## ThCr2Si2-type YIr2Si2
DFT-r2SCAN results
cell length a: 4.062 angstrom
lattice parameter c: 9.934 angstrom
measured: a = 4.048 Å (ThCr2Si2-type (low-temperature polymorph), 300 K, powder XRD)

## LiAgCl2 [R3m, No. 160]
DFT-PBEsol results
cell length a: 3.989 angstrom
lattice parameter c: 19.77 angstrom

## ScSbSeTe2 [R3m, No. 160], Cl_{Te} (next to 3 Sc), doped with 25% chlorine
PBE+D3(BJ) results
cell length a: 3.949 angstrom
lattice parameter c: 30.50 angstrom
mean distance between the dopant and its 3 nearest neighbours: 2.708 angstrom
volume change per atom: -1.046 %

## Cd3Hg2Te5 [Cm, No. 8], Zn_{Cd} (site 3 of 3), 1 out of 9
DFT-PBE results
cell length a: 8.091 angstrom
cell length b: 4.673 angstrom
lattice parameter c: 19.26 angstrom
mean distance between the dopant and its 4 nearest neighbours: 2.712 angstrom
volume change per atom: -1.349 %

## Pb2Ge5Si5 [P3m1], Sb substituting for Pb (site 2 of 2), 1 in 6
DFT-PBEsol results
cell length a: 4.066 angstrom
lattice parameter c: 20.20 angstrom
mean distance between the dopant and its 3 nearest neighbours: 2.540 angstrom
volume change per atom: -0.026 %

## BST50 (BaSrTi2O6) [Amm2, No. 38], N_{O} (site 1 of 4), 1 out of 18
DFT-PBEsol results
cell length a: 3.915 angstrom
cell length b: 7.891 angstrom
lattice parameter c: 8.053 angstrom
mean distance between the dopant and its 2 nearest neighbours: 1.987 angstrom
volume change per atom: 1.013 %

## Li2NbBiO6 [R3], Mo substituting for Nb, 1 in 4
DFT-PBE results
cell length a: 5.423 angstrom
lattice parameter c: 14.55 angstrom
mean distance between the dopant and its 6 nearest neighbours: 1.962 angstrom
volume change per atom: 0.460 %

## ZrSiS [P4/nmm]
DFT-r2SCAN results
cell length a: 3.557 angstrom
lattice parameter c: 8.107 angstrom
measured: a = 3.544, c = 8.055 Å (tetragonal layered, powder XRD)

## HfTa2Si6 [C222, No. 21]
DFT-r2SCAN results
cell length a: 4.846 angstrom
cell length b: 8.334 angstrom
lattice parameter c: 6.637 angstrom

## Mg4P2Se [P4/mmm, No. 123]
DFT (LDA) results
cell length a: 5.271 angstrom
lattice parameter c: 5.185 angstrom

## Mg2YB6 [P2/m, No. 10], Hf_{Y}, 1 out of 4
DFT-PBEsol results
cell length a: 3.142 angstrom
cell length b: 3.607 angstrom
lattice parameter c: 8.202 angstrom
mean distance between the dopant and its 12 nearest neighbours: 2.516 angstrom
volume change per atom: -2.002 %

## Ni3Al5 [C2/m, No. 12], Ga_{Al} (next to 7 Al and 5 Ni), 1 out of 20
DFT-PBEsol results
cell length a: 9.314 angstrom
cell length b: 5.419 angstrom
lattice parameter c: 4.399 angstrom
mean distance between the dopant and its 12 nearest neighbours: 2.645 angstrom
volume change per atom: -0.027 %

## SnSi5C6 [P3m1, No. 156], Sb_{Sn}, 1 out of 4
DFT-PBEsol results
cell length a: 3.157 angstrom
lattice parameter c: 15.56 angstrom
mean distance between the dopant and its 4 nearest neighbours: 2.067 angstrom
volume change per atom: -0.193 %

## InGa2N3 [Cm, No. 8]
DFT-PBEsol results
cell length a: 17.20 angstrom
cell length b: 3.290 angstrom
lattice parameter c: 5.378 angstrom
D_calc: 6.468 g cm⁻³
average nearest-neighbor distance ⟨d_NN⟩: 1.972 angstrom
β angle of the conventional unit cell: 90.09 °

## Zn2HfO4 [I41/amd]
DFT-PBEsol results
cell length a: 6.115 angstrom
lattice parameter c: 8.651 angstrom

## δ-molybdenum mononitride [P6_3mc, No. 186], F_{N} (site 2 of 2), 1 out of 16
DFT-PBEsol results
cell length a: 5.687 angstrom
lattice parameter c: 5.679 angstrom
mean distance between the dopant and its 6 nearest neighbours: 2.344 angstrom
volume change per atom: 1.372 %

## Ta2AgAl5 [P4/mmm, No. 123]
DFT-PBEsol results
cell length a: 3.884 angstrom
lattice parameter c: 8.559 angstrom

## Y2InN3 [I4/mmm], Cd substituting for In, 1 in 5
DFT-PBEsol results
cell length a: 3.404 angstrom
lattice parameter c: 14.33 angstrom
mean distance between the dopant and its 6 nearest neighbours: 2.492 angstrom
volume change per atom: 0.303 %

## GeBi2Sb2Te7 [P3m1], Pb substituting for Sb (site 2 of 2), 25% Pb
rev-vdW-DF2 results
cell length a: 4.331 angstrom
mean distance between the dopant and its 6 nearest neighbours: 3.243 angstrom
volume change per atom: 0.203 %

## LiMgPtSn [F-43m, No. 216]
DFT-r2SCAN results
cell length a: 6.433 angstrom
measured: a = 6.368 Å (powder X-ray diffraction)

## hexagonal MnCoGe [P63/mmc]
DFT-PBE results
cell length a: 4.081 angstrom
lattice parameter c: 5.132 angstrom
D_calc: 8.369 g cm⁻³
average nearest-neighbor distance ⟨d_NN⟩: 2.426 angstrom
minimum atomic pair distance r_min: 2.356 angstrom
measured: a = 4.087, c = 5.316 Å (hexagonal Ni2In-type, X-ray diffraction)

## WC-type NbN [P-6m2], C substituting for N, under -0.5% of biaxial strain in the (0001) plane, 1 in 27
DFT-PBE results
cell length a: 2.945 angstrom
lattice parameter c: 2.887 angstrom
mean distance between the dopant and its 6 nearest neighbours: 2.229 angstrom
volume change per atom: -0.038 %

## LiYNCl [R3m, No. 160]
DFT-PBE results
cell length a: 3.555 angstrom
lattice parameter c: 18.30 angstrom

## CoNiSi4 [R-3m]
DFT-PBE results
cell length a: 3.805 angstrom
lattice parameter c: 18.65 angstrom
D_calc: 4.899 g cm⁻³
average nearest-neighbor distance ⟨d_NN⟩: 2.311 angstrom
minimum atomic pair distance r_min: 2.296 angstrom

## Pd2AuAg [P2/m]
DFT-PBEsol results
cell length a: 4.844 angstrom
cell length b: 2.805 angstrom
lattice parameter c: 4.869 angstrom

## cobalt (Co) [Fm-3m, No. 225], Sn_{Co}, 1 out of 27
DFT-PBE results
cell length a: 3.550 angstrom
mean distance between the dopant and its 12 nearest neighbours: 2.601 angstrom
volume change per atom: 2.752 %

## InGa2SbBi2 [P3m1, No. 156]
DFT-r2SCAN results
cell length a: 4.547 angstrom
lattice parameter c: 11.11 angstrom

## GaSe, sheet
DFT-PBE results
cell length a: 3.819 angstrom
distance between the outermost atomic planes: 4.838 angstrom

## BaGa2H2 [P-3m1, No. 164], Si_{Ga}, 1 out of 12
DFT-r2SCAN results
cell length a: 4.491 angstrom
lattice parameter c: 4.964 angstrom
volume change per atom: -0.861 %

## GaBN2 [P3m1, No. 156], Sn_{Ga} (site 1 of 3), 1 out of 12
DFT-r2SCAN results
cell length a: 2.894 angstrom
lattice parameter c: 14.56 angstrom
mean distance between the dopant and its 4 nearest neighbours: 2.064 angstrom
volume change per atom: 1.918 %

## Mo3Mn3Pt2 [P-6m2, No. 187]
DFT-PBEsol results
cell length a: 5.437 angstrom
lattice parameter c: 4.223 angstrom

## ScInGa2O6 [R3, No. 146]
DFT-PBEsol results
cell length a: 5.193 angstrom
lattice parameter c: 14.04 angstrom
D_calc: 6.008 g cm⁻³
average nearest-neighbor distance ⟨d_NN⟩: 1.977 angstrom
average distance from Ga to its 6 nearest neighbors: 2.013 angstrom